Computed values

- SrNiTeO6 (space group P312): DFT (PBEsol) lowest optical phonon at the zone centre (negative if imaginary) 123.9 cm⁻¹
- CoGeO3 (space group R32): DFT (PBEsol) energy of formation -1.25 eV/atom
- MoNi3 (space group P63/mmc): EAM (force field) volume 11.9 Å³/atom; vs experiment: MoNi3 (Pmmn): volume 11.90 Å³/atom (diffraction)
- MoAl12 (space group Im-3): PET-OMat-S (machine-learned potential) energy of formation -0.13 eV/atom
- SrSnF6 (space group R-3m): DFT (PBEsol) (remark: doubtful) hole mass (harmonic mean over directions) 2.723 m_e
- La4O3 (space group I4/mmm), -0.5% isotropic strain within the (001) plane: r2SCAN meta-GGA volume 19.7 Å³/atom
- VNiGe (space group P-62m): DFT (PBEsol) energy of formation -0.37 eV/atom
- AuCuZn4 (space group C2/m): DFT (PBEsol) volume 13.8 Å³/atom
- VCoGe2 (space group P4/nmm), +1% biaxial strain in the (001) plane: DFT-LDA theoretical band gap 0.00 eV
- Co3Pt4Cu5 (space group P3m1), uniaxial [11-20] strain of +1.5%: AM05 theoretical band gap 0.00 eV
- Ag2HgSnS2Te2 (space group C2): GW (G0W0@r2SCAN) theoretical band gap 0.36 eV
- BeAs2 (space group C2/c): TM mean electron mass 0.19 m_e